Simulation summary

Task: estimate the r2SCAN result for cubic Mg8NiRh12CuAs12 in Pm-3m.
Answer: B0 126 GPa

Q: What does r2SCAN give for monoclinic La5Se7 in C2/m?
A: The B0 is 59 GPa.

Q: What does r2SCAN give for monoclinic Sc3C2 in C2/m?
A: The B0 is 101 GPa.

Q: What does r2SCAN give for W9Au6Si16 in I4/mmm?
A: The B0 is 209 GPa.

Q: What does r2SCAN+U give for monoclinic Ni2TiSi2O8 in Pc?
A: The B0 is 128 GPa.

Q: What does r2SCAN+rVV10 give for LiNiBi in Pnma?
A: The B0 is 56 GPa.

Task: estimate the r2SCAN+rVV10 result for tetragonal ScNb3Si4Se4 in P4mm.
Answer: B0 64 GPa

Q: What does r2SCAN give for GdAl31O48 in P1?
A: The B0 is 249 GPa.

Task: estimate the r2SCAN result for triclinic GdY17Ga6O36 in P1.
Answer: B0 150 GPa

Q: What does r2SCAN+rVV10 give for rhombohedral InGa3Sb3As in R3m?
A: The B0 is 57 GPa.

Q: What does r2SCAN give for monoclinic Ni2PdTe2 in P2_1/m?
A: The B0 is 67 GPa.

Q: What does r2SCAN give for Cd5Ga6O14 in Cmc21?
A: The B0 is 115 GPa.

Q: What does r2SCAN give for tetragonal GdAsO4 in P4/nbm?
A: The B0 is 154 GPa.

Task: estimate the r2SCAN result for La3In2Ga3O12 in Ia-3d.
Answer: B0 149 GPa

Q: What does r2SCAN give for Nd2O3 in R-3?
A: The B0 is 131 GPa.
Experiment gives Nd2O3 (P-3m1) a bulk modulus of 142 GPa (XRD under pressure).

Task: estimate the r2SCAN result for CaPt3 in Pm-3m.
Answer: B0 161 GPa